First-principles data

* BN (F-43m): r2SCAN+rVV10 (remark: without LO-TO splitting) highest Γ-point phonon frequency 1047 cm-1 [measured: highest zone-centre phonon 1055 cm⁻¹ (zinc blende, UV Raman)]
* inverse spinel Fe₂NiO₄ (Imma): PBE+D3 (remark: D3 may have made this false) polycrystalline shear modulus G 60.2 GPa, E (polycrystalline average) 163 GPa, ν (polycrystalline) 0.352 [measured: Fe2NiO4 (Fd-3m): Young's modulus 180 GPa, Poisson's ratio 0.327 (polycrystal, 298 K); Fe2NiO4 (trevorite, Fd-3m): shear modulus 71.3 GPa (ultrasonic)]
* CrB-type BNb: r2SCAN+D4 a-axis length 3.290 Å, unit cell dimension b 8.718 Å, length of lattice vector c 3.162 Å [measured: a = 3.296, b = 8.722, c = 3.165 Å (polycrystal, 295 K, powder X-ray diffraction, on the paper's own axes)]
* Sr2Co2O5 (Ima2): r²SCAN polycrystalline shear modulus G 46.1 GPa, E (polycrystalline average) 121 GPa, ν (polycrystalline) 0.309, second-order elastic constant C11 145 GPa, second-order elastic constant C12 87.3 GPa, second-order elastic constant C13 71.7 GPa
* orthorhombic CaO₃Zr (Pnma): r2SCAN0 calculated band gap 6.85 eV
* ilmenite NiTiO3 (R-3): RPBE static dielectric constant ε0 24.5 [measured: static permittivity 18 (ceramic)]
* rhombohedral Bi₂Te₃ (R3̄m): optB86b-vdW a-axis length 4.413 Å, length of lattice vector c 31.162 Å [measured: a = 4.383, c = 30.487 Å (293 K, maximum-melting composition, slightly Bi-rich)]
* Cl₄OW (I4): r²SCAN E_form -1.39 eV atom⁻¹ [measured: formation enthalpy -671.1 kJ/mol, or -1.159 eV/atom (tetragonal, 298 K)]
* skutterudite As₃Co: optB88-vdW polycrystalline shear modulus G 83.5 GPa, E (polycrystalline average) 201 GPa, ν (polycrystalline) 0.201, second-order elastic constant C11 240 GPa, second-order elastic constant C12 47.7 GPa, second-order elastic constant C13 47.7 GPa
* B1 HfN: GGA-PBEsol second-order elastic constant C33 633 GPa, second-order elastic constant C44 121 GPa, second-order elastic constant C66 121 GPa [measured: C44 150 GPa (rock salt)]
* BaEu2ZnO5 (Pnma): HSE06+D3 (remark: in its own antiferromagnetic order) net spin moment 0.00 μ_B/atom
* MgO (Fm-3m): vdW-DF3-opt2 transverse optical phonon frequency at the Γ point 386 cm-1 [measured: zone-centre TO phonon 398 cm⁻¹ (300 K, absorption spectra)]